In2AlGaO6 (space group Cm), -4.5% biaxial strain in the (100) plane, other dimensions held | HSE06@PBE | calculated bandgap energy: 4.30 eV
ordered Mg0.25Zn0.75O (space group Pm, #6) | HSE06 | calculated bandgap energy: 3.03 eV [measured: Mg0.25Zn0.75O (alloy, wurtzite, P63mc): band gap = 3.8 eV (film, 300 K, optical absorption)]
HfZr2NbO8 (space group Pmm2), +1.6% uniaxial strain along [001] | PBE | calculated bandgap energy: 0.00 eV
H12 O4 P6 Pd1 (space group C2/m, #12) | LDA | calculated bandgap energy: 0.00 eV
ordered GeS0.5Te0.5 (space group Cm, #8) | GW (G₀W₀@PBE) | calculated bandgap energy: 0.49 eV
Ge3 N8 Si2 Sn1 (space group Pm, #6), uniaxial [100] strain of -1.5% | PBE+D3 | calculated bandgap energy: 2.23 eV
As2 Be1 Pb1 (space group R3m, #160), uniaxial [11-20] strain of -2.4% | PW91 | calculated bandgap energy: 0.00 eV
Al1 Ba4 Fe1 Nb2 O12 (space group Amm2, #38), uniaxial [010] strain of +3% | HSE06 | calculated bandgap energy: 1.80 eV
C7 Nb6 Ta1 (space group R-3m, #166), with the lattice vectors of TaNb6N7 | PBE | calculated bandgap energy: 0.00 eV
Al2 Ga1 Lu1 S6 (space group R3, #146) | PBE+SOC | calculated bandgap energy: 1.76 eV
MnCoNi2 (space group Pmmm), -2.4% biaxial strain in the (001) plane | r2SCAN (remark: not the ground state) | calculated bandgap energy: 0.00 eV
Mo3 S4 Se4 W1 (space group Pm, #6), (001) in-plane biaxial strain of -1% | PBE | calculated bandgap energy: 0.86 eV